{"formula": "monoclinic MoWReS6", "sg": "Cm", "xc": "r2SCAN+rVV10", "calculated band gap [eV]": 0.00}
{"formula": "SnPbSi2", "sg": "P3m1", "xc": "GGA-PBEsol", "calculated band gap [eV]": 0.00}
{"formula": "cubic perovskite BiAlO3", "sg": "Pm-3m", "xc": "TPSS", "calculated band gap [eV]": 1.64}
{"formula": "hexagonal Nb3C2N", "sg": "P6322", "xc": "AM05", "calculated band gap [eV]": 0.00}
{"formula": "KRbHfCl6", "sg": "F-43m", "xc": "GGA-PBE", "calculated band gap [eV]": 4.19}
{"formula": "orthorhombic AgCuAl4", "sg": "Cmme", "xc": "r²SCAN", "calculated band gap [eV]": 0.00}
{"formula": "tetragonal CaZnF4(001) surface", "sg": "I41/a", "case": "5.6 Å film", "xc": "GGA-PBE", "calculated band gap [eV]": 5.04}
{"formula": "tetragonal HfPdBi(110) surface", "sg": "I4mm", "case": "9.6 Å film", "xc": "rev-vdW-DF2", "calculated band gap [eV]": 0.00}
{"formula": "Na5ClBr4", "sg": "I4/mmm", "xc": "HSE", "calculated band gap [eV]": 5.39}
{"formula": "LiSbO3", "sg": "R-3", "case": "(11-20) surface, 10.4 Å film", "xc": "GGA-PBEsol", "calculated band gap [eV]": 2.22}
{"formula": "hexagonal Na3Bi(10-10) surface", "sg": "P63/mmc", "case": "4.7 Å film", "xc": "HSE", "calculated band gap [eV]": 0.60, "expt.": "Na3Bi (6-layer polytype, P63/mmc): band gap 0.07 eV (film, 4 layers, 4.5 K, scanning tunnelling spectroscopy)"}
{"formula": "pseudobrookite-type MgTi2O5(001) surface", "case": "15.2 Å film", "xc": "GGA-PBE", "calculated band gap [eV]": 2.16, "expt.": "bulk MgTi2O5 (Cmcm): band gap 3.6 eV (298 K)"}
{"formula": "monoclinic Mg3Zn2HgO6(100) surface", "sg": "C2", "case": "14.7 Å film", "xc": "PBE0+D4", "calculated band gap [eV]": 3.42}
{"formula": "tetragonal SrHBr", "sg": "P4/nmm", "xc": "PW91", "calculated band gap [eV]": 3.75}
{"formula": "monoclinic CdPbO2(010) surface", "sg": "P21/m", "case": "6.0 Å film", "xc": "HSE06@PBE", "calculated band gap [eV]": 3.06}
{"formula": "rhombohedral MgScGaO4", "sg": "R3m", "xc": "r2SCAN0", "calculated band gap [eV]": 6.29}
{"formula": "In6Se3Te2S", "sg": "Cm", "xc": "PBE+D3(BJ)", "calculated band gap [eV]": 0.29}
{"formula": "tetragonal RhTaO4", "sg": "I41md", "xc": "HSE06@PBE", "calculated band gap [eV]": 2.76}
{"formula": "Mg2Si", "case": "film, in (110) orientation,, about 11 Å thick, with Be for the outermost Mg", "xc": "GGA-PBE", "calculated band gap [eV]": 0.00}
{"formula": "Cd4Se3S", "sg": "P-43m", "xc": "PBE+D3", "calculated band gap [eV]": 0.66}
{"formula": "monoclinic In3Al2GaN6", "sg": "Cm", "xc": "HSE06@PBE", "calculated band gap [eV]": 2.06}
{"formula": "Ag2InGaTe4", "sg": "I-4", "xc": "r²SCAN", "calculated band gap [eV]": 0.64, "expt.": "AgGa0.5In0.5Te2 (alloy, I-42d): band gap 1.16 eV (film, 295 K, optical absorption edge)"}
{"formula": "monoclinic SrMgO4", "sg": "P21/c", "xc": "DFT-LDA", "calculated band gap [eV]": 2.57}
{"formula": "monoclinic ordered Si2.5Ge0.5N4", "sg": "Pm", "xc": "GGA-PBE", "calculated band gap [eV]": 3.92}
{"formula": "hexagonal TiNbN2(11-20) surface", "sg": "P-6m2", "case": "5.9 Å film", "xc": "GGA-PBE", "calculated band gap [eV]": 0.00}
{"formula": "BiSbSTe2", "sg": "R3m", "case": "sheet, 2 layers", "xc": "HSE", "calculated band gap [eV]": 0.80}
{"formula": "Li2TaSbO6", "sg": "R-3", "case": "(11-20) surface, 5.2 Å film", "xc": "GGA-PBE", "calculated band gap [eV]": 2.48}
{"formula": "trigonal Zn2PBr", "sg": "P3m1", "case": "two-dimensional crystal, 1 layer", "xc": "HSE", "calculated band gap [eV]": 1.21}
{"formula": "BaSrCuWO6", "sg": "I-4", "xc": "GGA-PBEsol", "calculated band gap [eV]": 0.00}
{"formula": "monoclinic SnPtS4", "sg": "P2/m", "case": "two-dimensional crystal, 2 layers", "xc": "GLLB-SC", "calculated band gap [eV]": 1.96}
{"formula": "Sn2Si3CGe4", "sg": "Imm2", "xc": "r²SCAN", "calculated band gap [eV]": 0.00}
{"formula": "monoclinic ordered GaSe0.75S0.25", "sg": "Cm", "xc": "HSE06@PBE", "calculated band gap [eV]": 1.90}